| Crystal | Space group | Method | Remark | Enthalpy of formation [eV per atom] | measured |
|---|---|---|---|---|---|
| Ge2Bi2Te5 | Cm, #8 | LDA | doubtful: it includes the strain energy of another functional's geometry | -0.05 | Ge2Bi2Te5 (P-3m1): formation enthalpy -210 kJ/mol (powder, 298 K, EMF of concentration cells) |
| In2PAs | Pmm2, #25 | PET-OMAD-S+D3(BJ) (machine-learned potential) | - | -0.14 | - |
| TaWN | P3m1, #156 | PET-OMAD-S (machine-learned potential) | - | -0.53 | - |
| InAlN2 | P3m1, #156 | MACE-MPA-0 (machine-learned potential) | - | -0.61 | - |
| Al3PBiSb | P3m1 | SCAN | - | -0.20 | - |
| AuGaS2 | P4/nmm, #129 | MACE-MPA-0 (machine-learned potential) | doubtful: it includes the strain energy of another functional's geometry | -0.14 | - |
| Li2PbTa2O7 | I4/mmm, #139 | MACE-MPA-0 (machine-learned potential) | - | -2.59 | - |
| TaNbCN | Pm, #6 | LDA | - | -0.49 | - |
| Nb2CN | Imm2, #44 | PET-OMat-S (machine-learned potential) | - | -0.71 | - |
| PtPd3GeSi3 | Pm | LDA | - | -0.58 | - |
| InLi3Se2 | Cmme, #67 | SevenNet-l3i5 (machine-learned potential) | - | -0.70 | - |
| Mn3FeF8 | P2/m, #10 | PBEsol | - | -2.17 | - |
| Al2PAs | Cc, #9 | PBE+D3(BJ) | doubtful: it includes the strain energy of another functional's geometry | -0.49 | - |
| Cu2InGaO4 | C2/m, #12 | r²SCAN+D3(BJ)-ATM | - | -1.40 | - |
| CoNi2Cu | R3m | PET-OMat-S (machine-learned potential) | - | 0.04 | - |
| Sr2SnTiO6 | P4/mmm, #123 | PBE | - | -2.59 | - |